First-principles data

Q: What does PBE give for the m-zirconium oxide (010) surface (7.8 Å film)?
A: The ionization potential (IP) is 3.6 eV.

Task: estimate the rev-vdW-DF2 result for a two-dimensional crystal of monoclinic ordered SnS<sub>1.5</sub>Se<sub>0.5</sub> [Cm, no. 8] (2 layers) (remark: doubtful).
Answer: ionization potential (IP) 6.3 eV

In the lab, MgO (Fm-3m) shows an ionisation energy of 9.1 eV (UPS).
Q: What does HSE06 give for the rock-salt magnesia (001) surface (17.0 Å film)?
A: The ionization potential (IP) is 6.4 eV.

Q: What does PBEsol give for the α-lithium gallium oxide (11-20) surface (4.4 Å film)?
A: The ionization potential (IP) is 5.5 eV.

Q: What does optB88-vdW give for a two-dimensional crystal of hexagonal ordered InSe<sub>0.5</sub>S<sub>0.5</sub> [P6<sub>3</sub>mc, no. 186] (1 layer) (remark: doubtful)?
A: The ionization potential (IP) is 6.5 eV.

Task: estimate the WC result for the (11-20) surface of CuPt-ordered GaAlAs2 [R3m] (4.1 Å film).
Answer: ionization potential (IP) 5.4 eV

Q: What does LDA give for a two-dimensional crystal of orthorhombic ordered SnS<sub>0.5</sub>Se<sub>0.5</sub> [Amm2, no. 38] (2 layers) (remark: doubtful)?
A: The ionization potential (IP) is 4.6 eV.

Experimentally, InSb (F-43m) has an ionisation energy of 4.8 eV (sum of gap and electron affinity).
Task: estimate the PBE result for the wurtzite indium(III) antimonide (11-20) surface (9.4 Å film).
Answer: ionization potential (IP) 4.8 eV

Q: What does PBE+D3(BJ) give for a two-dimensional crystal of monoclinic Bi<sub>3</sub>SbSe<sub>3</sub>Te<sub>3</sub> [Pm, no. 6] (1 layer)?
A: The ionization potential (IP) is 5.2 eV.

Task: estimate the PBE result for a two-dimensional crystal of BiSb<sub>3</sub>Se<sub>4</sub>Te<sub>2</sub>.
Answer: ionization potential (IP) 5.6 eV

Task: estimate the PBE+D3(BJ) result for a two-dimensional crystal of monoclinic BiInSb<sub>2</sub>Te<sub>6</sub> [Cm, no. 8] (2 layers) (remark: doubtful).
Answer: ionization potential (IP) 5.0 eV

Task: estimate the PBEsol+D3(BJ) result for the orthorhombic Ga<sub>3</sub>AsSb<sub>2</sub> (010) surface [Imm2, no. 44] (19.3 Å film).
Answer: ionization potential (IP) 4.5 eV

Q: What does PBEsol give for the orthorhombic YAl<sub>2</sub>N<sub>3</sub> (110) surface [Cmc2<sub>1</sub>, no. 36] (15.0 Å film)?
A: The ionization potential (IP) is 3.8 eV.

Q: What does HSE06@PBE give for a two-dimensional crystal of monoclinic SnGeS<sub>2</sub>Se<sub>2</sub> [C2/m, no. 12] (1 layer)?
A: The ionization potential (IP) is 6.3 eV.

Q: What does HSE06@PBE give for the phenacite-type germanium(IV) nitride (0001) surface (4.6 Å film)?
A: The ionization potential (IP) is 6.9 eV.

Q: What does LDA give for the (010) face of orthorhombic sodium bismuth sulfide (NaBiS<sub>2</sub>) [Fdd2, no. 43] (8.8 Å film)?
A: The ionization potential (IP) is 5.0 eV.

Q: What does PBEsol give for the rhombohedral Cs<sub>2</sub>FI (11-20) surface [R-3m, no. 166] (9.6 Å film)?
A: The ionization potential (IP) is 4.8 eV.

Q: What does PBEsol give for the wurtzite indium(III) nitride (10-10) surface (12.3 Å film)?
A: The ionization potential (IP) is 5.2 eV.

Task: estimate the BLYP+D3 result for the (010) surface of BaGa2As2 [P21/c] (4.9 Å film).
Answer: ionization potential (IP) 2.9 eV

Measurements on WS2 (R3m) find an ionisation energy of 5.74 eV (film, 1 layer).
Task: estimate the LDA result for a two-dimensional crystal of 2H-tungsten disulphide (3 layers).
Answer: ionization potential (IP) 5.4 eV

Task: estimate the PBE result for the (11-20) surface of wurtzite SnC [P63mc] (8.9 Å film, hydrogen-capped).
Answer: ionization potential (IP) 4.6 eV

Task: estimate the LDA result for the orthorhombic zinc monoantimonide (010) surface (11.7 Å film).
Answer: ionization potential (IP) 4.6 eV

Q: What does r2SCAN give for the B4 magnesium selenide (11-20) surface (10.5 Å film)?
A: The ionization potential (IP) is 6.6 eV.

Task: estimate the LDA result for a two-dimensional crystal of monoclinic Ga<sub>3</sub>Te<sub>2</sub>Se [Cm, no. 8] (1 layer).
Answer: ionization potential (IP) 5.2 eV

Task: estimate the PBE result for the silicon-I (111) surface (12.6 Å film, hydrogen-capped).
Answer: ionization potential (IP) 4.8 eV

Q: What does optB88-vdW give for a sheet of PbSe [Cmcm] (4 layers)?
A: The ionization potential (IP) is 4.7 eV.

Q: What does PBE give for the trigonal Sn<sub>3</sub>SSe<sub>2</sub> (10-10) surface [P-3m1, no. 164] (7.2 Å film)?
A: The ionization potential (IP) is 4.9 eV.

Q: What does PBE0@PBE give for a two-dimensional crystal of rhombohedral antimony tribromide (SbBr<sub>3</sub>) [R-3, no. 148] (3 layers)?
A: The ionization potential (IP) is 7.6 eV.

Q: What does HSEsol give for the orthorhombic TiGeO<sub>4</sub> (100) surface [Pmn2<sub>1</sub>, no. 31] (7.3 Å film)?
A: The ionization potential (IP) is 7.3 eV.

Task: estimate the HSE06@PBE result for the tetragonal lead(II) tungstate (001) surface (5.8 Å film) (remark: doubtful: the step to a band edge, which was taken from another method's bands, may not hold here).
Answer: ionization potential (IP) 6.8 eV

Experiment gives GeSe (orthorhombic (GeS-type, Pnma)) an ionisation energy of 5.47 eV (photoemission).
Q: What does r²SCAN+rVV10 give for a sheet of alpha-GeSe [Pnma] (2 layers)?
A: The ionization potential (IP) is 4.7 eV.

Q: What does rev-vdW-DF2 give for a sheet of I-Cu2WS4 [I-42m] (2 layers)?
A: The ionization potential (IP) is 5.9 eV.